SrTiO$_3$ (P4mm) / GGA-PBE (remark: without LO-TO splitting) / highest-frequency Γ mode without LO–TO splitting: 544 cm⁻¹ [measured: SrTiO3 (cubic perovskite, Pm-3m): highest zone-centre phonon = 546 cm⁻¹ (earlier experimental reports)]